Simulation summary

Within r²SCAN, a (101̄7)-oriented surface of Zr₄SrC₃N₂ (#166) is found to have a specific surface energy of 1.51 J/m2.
The (001) surface of Ta3WNi2N (P4mm) (no spin) was studied in r²SCAN, where its specific surface energy equals 2.50 J/m2.
V₂CuO₅ (#2) was studied in HSE06, where its theoretical lowest direct bandgap equals 1.24 eV.
Within r2SCANh, Cu2CdSnTe3Se (Cm) is found to have an atomic volume of 28.6 A^3/atom.
Os₄Ca₃Si₄ (#139) was studied in r²SCAN, where its ρ_calc equals 8.00 g/cm3, its E_hull (compound itself excluded from the hull) equals 5 meV per atom, its cohesive energy equals 5.77 eV/atom and its total DOS at the Fermi energy equals 0.36 per eV per atom.
Within HSE06, Al₄ZnAs₄Se (#160) is found to have a theoretical band gap Eg of 2.14 eV.
Within r2SCAN+rVV10, a (3 1 1)-oriented surface of VAg₃Te₄ (#215) (remark: may be polar) is found to have a specific surface energy of 0.47 J/m2.
Within r2SCANh, FrRb11(OCN)11(SCN) (P1) is found to have a net magnetization of 0.00 μ_B/atom.
Within r²SCAN, Ca2VO4Cl (Pbcm) is found to have an atomic volume of 15.5 A^3/atom. Experiment gives it a volume of 15.56 Å³/atom (diffraction).
Within r²SCAN, a (3 1 1)-oriented surface of MnCr₂O₄ (manganese(II) chromite) (#227) is found to have a r2SCAN molecular adsorption energy of H₂ of -0.18 eV.
Al2Cr2Se5 (P63/mmc) was studied in r2SCAN+rVV10, where its atomic volume equals 22.5 A^3/atom.
Within r²SCAN, Pd₂Os₂Hf₃ (#139) is found to have an atomic volume of 16.9 A^3/atom.
Neutral Vac_O in Sr₃Ge₂O₇ (#139) was studied in r²SCAN, where its change in net magnetic moment per vacancy equals 0.00 μB.
MoGeSi (#62) was studied in r²SCAN, where its atomic volume equals 14.2 A^3/atom.
HfLa₂Te₄S (#55) was studied in r2SCAN+rVV10, where its net magnetization equals 0.00 μ_B/atom.
Within r²SCAN, In2SnO5 (Pnma) is found to have a bulk modulus B0 of 178 GPa.
SrGe4O9 (P321) was studied in r²SCAN, where its bulk modulus B0 equals 100 GPa.
Nd₃La₅O₁₂ (#156) was studied in HSE06 (remark: 4f moments left out), where its net magnetization equals 0.00 μ_B/atom.
Within HSE06, Sr7Pb2V2N6 (C2/m) is found to have a theoretical band gap Eg of 0.00 eV.
A (0001)-oriented surface of Ag₄Ti₄SiC₂ (#194) was studied in r²SCAN, where its workfunction equals 4.16 eV.
Within a learned potential (on structures that it relaxed and DFT didn't), IrLaC₂ (#76) (ion: Cu, by: interstitial, directions: 1) is found to have a MLFF-predicted migration energy Em of Cu_i along the easiest route of 1.27 eV.
TlBO₃ (#167) was studied in HSE06, where its theoretical lowest direct bandgap equals 2.87 eV and its theoretical band gap including spin-orbit coupling equals 2.31 eV.
Pb2Mn3O8 (R-3m) (orbitals: Mn O Pb) was studied in r2SCAN+U+rVV10, where its Pb p contribution to the monolayer valence band maximum equals 0.00 %, its Mn s-projected share of the lowest unoccupied states of the isolated monolayer equals 0.00 %, its Mn d-orbital contribution to the CBM of an isolated layer equals 51 %, its O s-projected share of the lowest unoccupied states of the isolated monolayer equals 5 %, its O p-orbital character of the CBM in the freestanding monolayer equals 32 % and its Pb s-projected share of the lowest unoccupied states of the isolated monolayer equals 0.00 %.
Within PBEsol, a (0 1 1)-oriented surface of Sn₂Ta (#70) is found to have a workfunction of 4.24 eV.
Ba₃Ge₂N₂ (#11) was studied in r2SCAN+rVV10, where its shear modulus μ equals 24 GPa and its modulus of elasticity equals 62 GPa.
Ba2FeTaO6 (Fm-3m) (ion: H, by: interstitial, directions: 3) was studied in a search for hops corrected in HSE06 (with a learned potential, which alone relaxed some or all structures), where its 3D migration barrier of interstitial H (HSE06) equals 0.67 eV.
Within r²SCAN, Tc₄ZrGe₂ (#65) is found to have an atomic volume of 16.1 A^3/atom.
Within r2SCAN+rVV10, α-elemental tin is found to have a ρ_calc of 5.66 g/cm3, a cohesive energy of 3.47 eV/atom and a total DOS at the Fermi energy of 0.013 per eV per atom. Measurements on it find a density of 5.75 g/cm³ (gray tin) and a cohesive energy of 3.14 eV per atom (α, 0 K).
Within HSE06, SnV4O12 (C2) is found to have an atomic volume of 14.9 A^3/atom.
ZrGe (zirconium monogermanide) (#63) was studied in r²SCAN, where its ρ_calc equals 7.25 g/cm3, its E_hull (compound itself excluded from the hull) equals 12 meV per atom, its cohesive energy equals 5.64 eV/atom and its total DOS at the Fermi energy equals 0.30 per eV per atom.
A (0 0 1)-oriented surface of BiLa₂LiO₆ (#14) was studied in r²SCAN (remark: may be polar), where its specific surface energy equals 1.62 J/m2.
Within r²SCAN, a dilute O solute in Hf₂ScN (#20) is found to have an E_sol(O_N) of -6.50 eV, an enthalpy of solution of O substituting for N at the solubility limit of 0.51 eV and a volume change per O atom substituting for N of -1.1 Å³.